DFT results

- Au2SbSe (space group R-3m): BLYP (remark: doubtful: it includes the strain energy of another functional's geometry) formation energy from the elements 0.03 eV/atom
- YPd5Al4 (space group P4/mmm), uniaxial strain ε = -0.75% along [100]: DFT-PBEsol (remark: doubtful: the k-mesh, or the interpolation on it, may be too coarse) strain energy 0.316 meV/atom, stress along the uniaxial loading direction (positive for tension) -0.948 GPa
- Mg6Rh2Pt (space group P-3m1): PET-OMAD-S (machine-learned potential) arithmetic mean of the Voigt and Reuss shear moduli 34.77 GPa, Hill-averaged Young's modulus 90.99 GPa, elastic tensor component C11 151.8 GPa, elastic tensor component C12 63.85 GPa, elastic tensor component C13 36.89 GPa, elastic tensor component C33 138.2 GPa
- As10Te3 (space group R-3m): HSE06+D3(BJ) theoretical VBM–CBM gap 0.00 eV
- Ta4V6GeSi (space group P-3m1), -1% isotropic strain within the (0001) plane: WC mean density of states in a window of roughly ±0.4 eV centred on EF 1.015 states/eV per atom
- LiYBr4 (space group P2/m), uniaxial strain ε = +1% along [010]: HSEsol theoretical VBM–CBM gap 4.26 eV
- BaLuTe2Cl (space group P4/mmm): DFT-r2SCAN effective mass of electrons 0.27 m0
- A15 V3Ir (space group Pm-3n), sheared by +3% between the [110] and [001] axes: DFT (LDA) (remark: doubtful) mean density of states in a window of roughly ±0.2 eV centred on EF 0.718 states/eV per atom
- Hf4Mo3 (space group C2/m): PET-OMat-S (machine-learned potential) arithmetic mean of the Voigt and Reuss shear moduli 47.70 GPa, Hill-averaged Young's modulus 128.4 GPa, polycrystalline Poisson's ratio ν (Hill average) 0.346, polycrystalline P-wave velocity 4.023 km s⁻¹, S-wave velocity of the polycrystalline material 1.952 km s⁻¹, ΘD (elastic) 244.8 K
- NbCoNiAl (space group F-43m), -1.5% isotropic strain within the (001) plane: DFT-PBEsol density 7.712 g/cm^3, average nearest-neighbor distance 2.552 Å, distance from nickel to the closest atom in its first coordination shell 2.552 Å, maximum distance from Ni to its first-shell neighbors 2.552 Å, (001) out-of-plane strain 2.559 %
- Ta2Fe3Ni (space group R-3m), FM configuration: SOGGA volume 12.4 Å^3/atom
- MnFe2PtNi2 (space group P4mm): DFT-PBEsol (remark: doubtful) net magnetic moment μ 0.00 Bohr magnetons per atom
- Pd3Al5 (space group Pmmm), fixed Ag3Al5 cell: DFT-PBEsol mean density of states in a window of roughly ±0.2 eV centred on EF 0.375 states/eV per atom
- Ir2GaB (space group Cmcm): PET-OMat-S (machine-learned potential) formation energy from the elements -0.27 eV/atom
- BaY2S2 (space group I4/mmm): DFT (LDA) volume 26.9 Å^3/atom
- Fe5Pt4Ni (space group Pmmm), +3.6% (001) biaxial strain, out-of-plane dimension fixed: DFT-HSE06 theoretical VBM–CBM gap 0.00 eV
- CaAl2ZrO6 (space group R3): GAM volume 10.6 Å^3/atom
- rutile MgF2 (space group P42/mnm), +3% biaxial strain in the (110) plane: GW (G₀W₀@PBEsol) theoretical minimum direct energy gap 11.04 eV; vs experiment: unstrained MgF2 (P42/mnm): band gap = 12.0 eV
- MgHg2Be2Te5 (space group R3m), at 4 GPa: DFT-HSE06 theoretical minimum direct energy gap 1.522 eV
- Sc2CF2 (space group R-3m): rev-vdW-DF2 (remark: without LO-TO splitting) top zone-centre optical mode 666 cm⁻¹
- BaAu2SiSe4 (space group I222): MS0 volume 28.2 Å^3/atom
- Np2Rh2Sn (space group P4/mbm): TASK mean density of states in a window of roughly ±0.2 eV centred on EF 1.091 states/eV per atom, spin polarisation in the vicinity of the Fermi level 70.20 %, largest local spin magnetic moment μ_spin 3.861 Bohr magnetons
- NiAg2Cu4 (space group R3m), external pressure of 10 GPa: DFT-PBEsol volume 12.2 Å^3/atom
- A15 V3Au, uniaxial strain ε = +1% along [001]: DFT (LDA) volume 13.7 Å^3/atom; vs experiment: unstrained V3Au (Pm-3m): volume = 15.57 Å³/atom (diffraction)